Compound & Space group & Case & Method & Computed bandgap energy [eV] & experiment \\
\hline
NaCl-type indium monoarsenide & - & - & HSEsol & 0.00 & InAs (zinc blende, F-43m): band gap 0.42 eV \\
Li2InScSSe3 & P1 & - & HSE06 & 3.26 & - \\
Hf3Sn2Se7Te3 & P3m1 & - & HSE06+D3(BJ) & 0.00 & - \\
potassium silver hydride (K3AgH4) & Imm2 & - & PBEsol & 2.16 & - \\
intermetallic TaAg & Pm-3m & - & HSE06 & 0.00 & - \\
1T-phase tungsten(IV) selenide & - & - & HSE06+D3(BJ) & 0.00 & WSe2 (phase not stated): band gap 1.2 eV (multilayer, approximate) \\
Ag2S3 & Fdd2 & - & HSEsol & 1.85 & - \\
molybdenum cobalt gallium carbide (MoCoGaC) & P-6m2 & - & vdW-DF3-opt1 & 0.00 & - \\
intermetallic UCoGa5 & P4/mmm & +1.5% (001) biaxial strain & TM & 0.00 & unstrained UCoGa5 (P4/mmm): band gap 0 eV (a metal, no gap) \\
AlOCl & - & sheet, on the lattice of VOCl & PBEsol & 5.30 & - \\
B11 AuTi & - & - & MN15-L & 0.00 & - \\
B1 yttrium monosulphide & - & - & LDA & 0.00 & band gap 0 eV (a metal, no gap) \\
zinc indium selenide (Zn3In2Se6) & R3 & - & HSE12 & 2.22 & - \\
intermetallic RbCu4Bi3 & P4/mmm & - & HSE06 & 0.00 & - \\
Br2GeI2Rb2 & I4/mmm & +2% (001) biaxial strain & vdW-DF3-opt2 & 1.43 & - \\
intermetallic YZnSn2 & P4/nmm & - & r2SCAN & 0.00 & - \\
intermetallic TiFe2Al & P4/mmm & -1.5% (100) biaxial strain & PBEsol & 0.00 & - \\
lead titanium oxide (Pb2TiO4) & I4/mmm & - & LDA & 1.32 & - \\
KSnAs & P63mc & - & GW (G₀W₀@PBE) & 0.54 & optical gap 0.65 eV (from a Tauc plot for an indirect gap, at an unstated temperature, by diffuse reflectance) \\
C22H10Cl4N2 & P-1 & - & GW (G₀W₀@r2SCAN) & 3.38 & - \\
CaCl6Si & Fm-3m & - & GLLB-SC & 5.02 & - \\
HfPt2S2Se4 & P-3m1 & - & MS0 & 0.15 & - \\
tantalum selenide (Ta2Se5) & Pmmn & -2% (001) biaxial strain & rVV10 & 0.39 & - \\
zinc-blende gallium(III) antimonide & - & -1.6% (001) biaxial strain & mBJ & 0.88 & unstrained GaSb (zincblende, F-43m): band gap 0.81 eV (4 K) \\